compound	space group	case	method	remark	result	experiment
Cu3Au-type PtCu$_{3}$	-	+2.4% (001) biaxial strain, out-of-plane dimension fixed	SevenNet-0 (machine-learned potential)	-	energy relative to the unstrained cell 14.09 meV/atom; mean in-plane stress, positive in tension 6.806 GPa	-
strontium plumbate (SrPbO$_{3}$)	C2/m, monoclinic	-	DSH	-	theoretical band gap 3.05 eV	SrPbO3 (Pnma): band gap 1.76 eV (optical)
NaC2O2	C2/m	-	DFT-r2SCAN	-	elastic Debye temperature 359.7 K	-
cadmium sulfide (CdS)	I4/m, tetragonal	-	DFT-HSE06	-	volume 30.4 Å³ per atom	CdS (F-43m): volume 24.81 Å³/atom (diffraction)
MgTe	Pmmn	-	M08-HX	-	theoretical smallest direct gap 5.160 eV	MgTe (zincblende, F-43m): band gap 3.4 eV (direct, low temperature)
TlSe-type In$_{0.5}$Ga$_{0.5}$Te	-	(110) plane strained biaxially by -2%	HISS	-	volume 29.8 Å³ per atom	-
InGaAlP$_{2}$As	Cm, monoclinic	-	DFT-PBEsol	-	volume 22.7 Å³ per atom	-
CdSnF$_{6}$	Fm$\bar{3}$m, cubic	external pressure of 16 GPa	DFT-PBEsol	-	static dielectric constant 10.1	-
CsCl-type cesium iodide	Pm$\bar{3}$m, cubic	-	DFT-r2SCAN	without LO-TO splitting	highest zone-center phonon frequency 58 cm⁻¹	highest zone-centre phonon 63.71 cm⁻¹ (measured phonon dispersion)
tantalum tetratelluride (TaTe$_{4}$)	P4/mcc, tetragonal	+0.8% [001] uniaxial strain	optB88-vdW	-	lowest optical phonon at the zone centre (negative if imaginary) 41.56 cm⁻¹	-
Mg$_{3}$YAu$_{4}$	P4/mmm, tetragonal	-	DFT-HSE06	doubtful: it includes the strain energy of another functional's geometry	formation energy -0.66 eV per atom	-
ordered Hf$_{0.5}$Zr$_{1.5}$Au	P4mm, tetragonal	-	DFT-HSE06	-	formation energy -0.45 eV per atom	-
Li$_{6}$S$_{2}$Se	I4/mmm, tetragonal	(001) plane strained biaxially by +1.5%	PET-OMAD-S+D3(BJ) (machine-learned potential)	-	energy relative to the unstrained cell 1.922 meV/atom; mean in-plane stress, positive in tension 1.339 GPa	-
InGa$_{6}$As$_{7}$	I$\bar{4}$m2, tetragonal	-	evGW@r²SCAN	-	theoretical smallest direct gap 1.271 eV	-
A15 Nb3Sn	Pm-3n	+0.8% uniaxial strain along [001]	r²SCAN+D3(BJ)-ATM	-	theoretical band gap 0.00 eV	unstrained Nb3Sn (A15, Pm-3n): band gap 0 eV (a metal, no gap)
CuAu2AsS4	I-42m	-	DFT-HSE06	doubtful	theoretical band gap 0.25 eV	-